Computed values

1. Ba1 Cl2 N6 Sr1 (#6): SevenNet-0 (machine-learned potential) shear modulus (Hill average) 17.28 GPa, Young's modulus (Hill average) 43.99 GPa, highest zone-centre vibration of the computed cell 2194 cm⁻¹, energy of mixing from BaN3Cl and SrN3Cl in the P21/m structure 6.468 meV/atom, Poisson's ratio (Hill average) 0.273, longitudinal speed of sound in a polycrystal 4.101 km/s
2. Ga4 Ge1 S1 Te6 (#164): r2SCAN+rVV10 volume 26.1 Å³ per atom
3. As1 Ge1 Mg1 P1 (#24): hybrid DFT (HSE06) computed band gap 1.99 eV
4. Al1 Pt1 Sr2 (#160), [11-20] axis strained by +2%, remaining dimensions unchanged: MACE-MPA-0 (machine-learned potential) lowest optical phonon at the zone centre (negative if imaginary) 74.00 cm⁻¹
5. Au3 Cu1 (#139): EAM (force field) (remark: without LO-TO splitting) top optical phonon 171 cm⁻¹
6. Cu1 Ti2 W1 (#123): EAM (force field) (remark: doubtful: it relaxed to a cell whose proportions differ from the given one's by over 8%) volume 15.8 Å³ per atom
7. Ru1 Sb1 Ta1 (#216), [001] axis strained by +3.6%, remaining dimensions unchanged: PET-OMAD-S (machine-learned potential) energy relative to the unstrained cell 19.82 meV/atom, uniaxial stress, positive in tension 8.741 GPa
8. Mo1 Pd1 Ti2 (#225): BEEF-vdW volume 15.7 Å³ per atom
9. Co2 Hf1 In1 (#225): DFT (PBEsol) energy of formation -0.31 eV per atom
10. Al1 Ga1 N4 Sc2 (#10), -1% [100] uniaxial strain: PET-OMat-S (machine-learned potential) volume 10.3 Å³ per atom
11. Hg6 S1 Se1 Te4 (#5): r2SCAN+rVV10 volume 29.2 Å³ per atom
12. Ag1 Al1 O2 (#194), +0.75% [1-100] uniaxial strain: PET-OMAD-S+D3(BJ) (machine-learned potential) volume 10.8 Å³ per atom [lab value: unstrained Ag1 Al1 O2 (P63/mmc): volume 11.09 Å³/atom (diffraction)]
13. Cd2 Mg2 S5 Zn1 (#44): hybrid DFT (HSE06) computed band gap 3.02 eV
14. Zr3Ga5 (Pmmm): hybrid DFT (HSE06) (remark: without LO-TO splitting) top optical phonon 248 cm⁻¹
15. S1 Sn1 Te1 (#24), -1% [100] uniaxial strain: r2SCAN+D3(BJ)+SOC computed band gap 1.09 eV
16. Sc3Al2N5 (R-3m), +1% biaxial strain in the (0001) plane: SCAN0 computed band gap 2.58 eV